Calculated properties

At the MS2 level, B2 FeTi shows an isotropic modulus of rigidity of 133 GPa, an E (polycrystalline average) of 329 GPa, an orientation-averaged Poisson's ratio of 0.232, a second-order elastic constant C11 of 421 GPa, a second-order elastic constant C12 of 96.7 GPa and a second-order elastic constant C13 of 96.7 GPa. When FeTi (Pm-3m) is measured, the C11 is 310 GPa (B2 (CsCl type), ultrasonic resonance and velocity) and the C12 is 86 GPa (B2 (CsCl type), ultrasonic resonance and velocity).

At the HSE06+D3 level, Bi2MnTe4 (space group R-3m) (remark: D3 may have made this false) shows an isotropic modulus of rigidity of 26.7 GPa, an E (polycrystalline average) of 67.1 GPa, an orientation-averaged Poisson's ratio of 0.255, a second-order elastic constant C11 of 86.5 GPa, a second-order elastic constant C12 of 26.2 GPa and a second-order elastic constant C13 of 31.7 GPa.

According to rVV10, BeTe (space group F-43m) has an isotropic modulus of rigidity of 39.6 GPa, an E (polycrystalline average) of 96.2 GPa, an orientation-averaged Poisson's ratio of 0.214, a second-order elastic constant C11 of 94.8 GPa, a second-order elastic constant C12 of 36.7 GPa and a second-order elastic constant C13 of 36.7 GPa. Experimentally, BeTe (F-43m) has a C11 of 89 GPa (film, Raman frequencies of folded acoustic phonons).

According to HSE06, Ti2GeC MAX phase (space group P63/mmc) has an isotropic modulus of rigidity of 120 GPa, an E (polycrystalline average) of 293 GPa, an orientation-averaged Poisson's ratio of 0.219, a second-order elastic constant C11 of 320 GPa, a second-order elastic constant C12 of 89.5 GPa and a second-order elastic constant C13 of 105 GPa.

At the r²SCAN level, Cr3Si (space group Pm-3n) shows an isotropic modulus of rigidity of 160 GPa, an E (polycrystalline average) of 352 GPa, an orientation-averaged Poisson's ratio of 0.0999, a second-order elastic constant C11 of 384 GPa, a second-order elastic constant C12 of 28.0 GPa and a second-order elastic constant C13 of 28.0 GPa. Experimentally, it has a shear modulus of 137 GPa, a Young's modulus of 342 GPa (single crystal, Voigt-Reuss mean of ultrasonic elastic constants), a Poisson's ratio of 0.286, a C11 of 415.5 GPa (single crystal, ultrasonic wave speeds) and a C12 of 98.7 GPa.

At the LDA level, cubic NbC shows an isotropic modulus of rigidity of 225 GPa, an E (polycrystalline average) of 551 GPa, an orientation-averaged Poisson's ratio of 0.226, a second-order elastic constant C11 of 749 GPa, a second-order elastic constant C12 of 128 GPa and a second-order elastic constant C13 of 128 GPa. In the lab, it shows a shear modulus of 188 GPa (B1, 300 K), a Young's modulus of 580 GPa, a Poisson's ratio of 0.21 (fcc), a C11 of 620 GPa (rock salt, single crystal) and a C12 of 200 GPa (rock salt, single crystal).

According to LDA, Tl (space group P63/mmc) has an isotropic modulus of rigidity of 6.85 GPa, an E (polycrystalline average) of 19.5 GPa, an orientation-averaged Poisson's ratio of 0.425, a second-order elastic constant C11 of 49.1 GPa, a second-order elastic constant C12 of 42.0 GPa and a second-order elastic constant C13 of 36.3 GPa. In experiments on Tl (P63/mmc), the shear modulus is 2.71 GPa, the Young's modulus is 7.9 GPa (293 K, low reliability), the Poisson's ratio is 0.454 (hcp), the C11 is 40.8 GPa (single crystal, 300 K), the C12 is 35.4 GPa (hexagonal, single crystal, 298 K, adiabatic) and the C13 is 29 GPa (hexagonal, single crystal, 298 K, adiabatic).

At the LAK level, half-Heusler BiPdGd shows an isotropic modulus of rigidity of 34.4 GPa, an E (polycrystalline average) of 88.7 GPa, an orientation-averaged Poisson's ratio of 0.288, a second-order elastic constant C11 of 112 GPa, a second-order elastic constant C12 of 49.0 GPa and a second-order elastic constant C13 of 49.0 GPa. Experimentally, it has a Young's modulus of 102 GPa (half-Heusler, polycrystal, PEM).

At the vdW-DF2 level, Mg2Pb (space group Fm-3m) shows an isotropic modulus of rigidity of 16.0 GPa, an E (polycrystalline average) of 39.9 GPa, an orientation-averaged Poisson's ratio of 0.244, a second-order elastic constant C11 of 42.3 GPa, a second-order elastic constant C12 of 17.8 GPa and a second-order elastic constant C13 of 17.8 GPa. When it is measured, the shear modulus is 28.3 GPa, the Young's modulus is 68.2 GPa, the Poisson's ratio is 0.21, the C11 is 71.7 GPa and the C12 is 22.1 GPa.

According to r²SCAN, C15 Laves phase V2Ta has an isotropic modulus of rigidity of 32.0 GPa, an E (polycrystalline average) of 91.4 GPa, an orientation-averaged Poisson's ratio of 0.427, a second-order elastic constant C11 of 268 GPa, a second-order elastic constant C12 of 179 GPa and a second-order elastic constant C13 of 179 GPa. Experimentally, it has a shear modulus of 47.8 GPa (10 K, resonant ultrasound spectroscopy) and a Poisson's ratio of 0.375 (300 K, resonant ultrasound spectroscopy). Experimentally, V2Ta (alloy, Im-3m) has a Young's modulus of 143.8 GPa (295 K, resonant ultrasound spectroscopy).

According to r²SCAN, apatite Ca5P3O12F has an isotropic modulus of rigidity of 44.7 GPa, an E (polycrystalline average) of 116 GPa, an orientation-averaged Poisson's ratio of 0.296, a second-order elastic constant C11 of 152 GPa, a second-order elastic constant C12 of 49.2 GPa and a second-order elastic constant C13 of 67.0 GPa. In experiments on it, the shear modulus is 46.6 GPa (fluorapatite, isotropic polycrystal average), the Young's modulus is 120 GPa (apatite, powder, natural mineral, isotropic compact, extrapolated from high pressure to full density, ultrasonic wave propagation), the Poisson's ratio is 0.28 (apatite, powder, natural mineral, isotropic compact, extrapolated from high pressure to full density, ultrasonic wave propagation), the C11 is 139 GPa (apatite), the C12 is 50 GPa (by ultrasound, on a single crystal) and the C13 is 56 GPa (apatite).

At the r²SCAN level, sursassite Mn2Al3Si3O14H3 shows an isotropic modulus of rigidity of 83.1 GPa, an E (polycrystalline average) of 209 GPa, an orientation-averaged Poisson's ratio of 0.258, a second-order elastic constant C11 of 230 GPa, a second-order elastic constant C12 of 94.1 GPa and a second-order elastic constant C13 of 86.2 GPa.

According to HSEsol, B2 AlCo (space group Pm-3m) has an isotropic modulus of rigidity of 140 GPa, an E (polycrystalline average) of 312 GPa, an orientation-averaged Poisson's ratio of 0.118, a second-order elastic constant C11 of 291 GPa, a second-order elastic constant C12 of 58.5 GPa and a second-order elastic constant C13 of 58.5 GPa. In the lab, AlCo (Pm-3m) shows a Young's modulus of 294 GPa (B2).

At the revPBE+D3 level, V2AlC MAX phase (space group P63/mmc) shows an isotropic modulus of rigidity of 150 GPa, an E (polycrystalline average) of 359 GPa, an orientation-averaged Poisson's ratio of 0.196, a second-order elastic constant C11 of 373 GPa, a second-order elastic constant C12 of 89.0 GPa and a second-order elastic constant C13 of 120 GPa. In experiments on it, the shear modulus is 116 GPa (polycrystal, ultrasonic speeds of sound), the Young's modulus is 277 GPa (polycrystal, sound velocity) and the Poisson's ratio is 0.2 (211 MAX phase).

At the rVV10 level, antiferroelectric KCN shows an isotropic modulus of rigidity of 6.30 GPa, an E (polycrystalline average) of 17.1 GPa and an orientation-averaged Poisson's ratio of 0.356.

According to BEEF-vdW, rocksalt LaTe (space group Fm-3m) has an isotropic modulus of rigidity of 21.5 GPa, an E (polycrystalline average) of 56.7 GPa, an orientation-averaged Poisson's ratio of 0.318, a second-order elastic constant C11 of 134 GPa, a second-order elastic constant C12 of 11.1 GPa and a second-order elastic constant C13 of 11.1 GPa.

According to GGA-PBE, chalcopyrite GaCuS2 (space group I-42d) has an isotropic modulus of rigidity of 36.2 GPa, an E (polycrystalline average) of 93.6 GPa, an orientation-averaged Poisson's ratio of 0.293, a second-order elastic constant C11 of 105 GPa, a second-order elastic constant C12 of 59.9 GPa and a second-order elastic constant C13 of 60.7 GPa.

According to r2SCANh, rocksalt EuSe has an isotropic modulus of rigidity of 32.8 GPa, an E (polycrystalline average) of 79.4 GPa, an orientation-averaged Poisson's ratio of 0.209, a second-order elastic constant C11 of 114 GPa, a second-order elastic constant C12 of 11.1 GPa and a second-order elastic constant C13 of 11.1 GPa. When it is measured, the C11 is 116 GPa (cubic, 77 K) and the C12 is 12 GPa (cubic, 77 K).

According to r2SCAN+D3, sellaite (MgF2) has an isotropic modulus of rigidity of 55.5 GPa, an E (polycrystalline average) of 142 GPa, an orientation-averaged Poisson's ratio of 0.280, a second-order elastic constant C11 of 146 GPa, a second-order elastic constant C12 of 99.4 GPa and a second-order elastic constant C13 of 66.9 GPa. In the lab, it shows a shear modulus of 54.7 GPa (298 K, ultrasonic pulse superposition), a Young's modulus of 114.37 GPa (ceramic, Irtran 1, hot-pressed), a Poisson's ratio of 0.272 (rutile, single crystal, 293 K, Hill average from single-crystal constants, ultrasonic pulse), a C11 of 138 GPa (single crystal), a C12 of 90 GPa (298 K, ultrasonic pulse superposition) and a C13 of 62.9 GPa (sellaite, single crystal).

According to optB86b-vdW, CsH2PO4 (space group P21/m) has an isotropic modulus of rigidity of 11.6 GPa, an E (polycrystalline average) of 30.3 GPa, an orientation-averaged Poisson's ratio of 0.302, a second-order elastic constant C11 of 86.5 GPa, a second-order elastic constant C12 of 14.6 GPa and a second-order elastic constant C13 of 10.8 GPa.

At the GGA-PBE level, EuB6 (space group Pm-3m) shows an isotropic modulus of rigidity of 106 GPa, an E (polycrystalline average) of 258 GPa, an orientation-averaged Poisson's ratio of 0.219, a second-order elastic constant C11 of 436 GPa, a second-order elastic constant C12 of 11.4 GPa and a second-order elastic constant C13 of 11.4 GPa. When it is measured, the C11 is 415 GPa (single crystal, 200 K, ultrasonic) and the C12 is 42 GPa (single crystal, 200 K, ultrasonic).

At the PBE0 level, spinel Cr2NiO4 (space group Fd-3m) shows an isotropic modulus of rigidity of 67.2 GPa, an E (polycrystalline average) of 181 GPa, an orientation-averaged Poisson's ratio of 0.349, a second-order elastic constant C11 of 260 GPa, a second-order elastic constant C12 of 169 GPa and a second-order elastic constant C13 of 169 GPa. In the lab, it shows a C11 of 252 GPa (spinel) and a C12 of 140 GPa (spinel).

According to r2SCAN0, hcp Ru (space group P63/mmc) has an isotropic modulus of rigidity of 246 GPa, an E (polycrystalline average) of 609 GPa, an orientation-averaged Poisson's ratio of 0.238, a second-order elastic constant C11 of 700 GPa, a second-order elastic constant C12 of 223 GPa and a second-order elastic constant C13 of 214 GPa. Experimentally, it has a shear modulus of 172 GPa, a Young's modulus of 413.7 GPa (polycrystal, 293 K), a Poisson's ratio of 0.25 (hcp), a C11 of 563 GPa (hcp, 300 K), a C12 of 187.4 GPa (hexagonal, single crystal, 293 K, ultrasonic) and a C13 of 167.4 GPa (hexagonal, single crystal, 293 K, ultrasonic).

At the r²SCAN level, rock-salt HfN (space group Fm-3m) shows an isotropic modulus of rigidity of 164 GPa, an E (polycrystalline average) of 413 GPa, an orientation-averaged Poisson's ratio of 0.257, a second-order elastic constant C11 of 610 GPa, a second-order elastic constant C12 of 120 GPa and a second-order elastic constant C13 of 120 GPa. In experiments on it, the shear modulus is 202 GPa (cubic), the Young's modulus is 420 GPa (ceramic, 298 K, stoichiometric, porosity unknown), the Poisson's ratio is 0.25 (cubic), the C11 is 679 GPa (rock salt) and the C12 is 119 GPa (295 K, neutron scattering).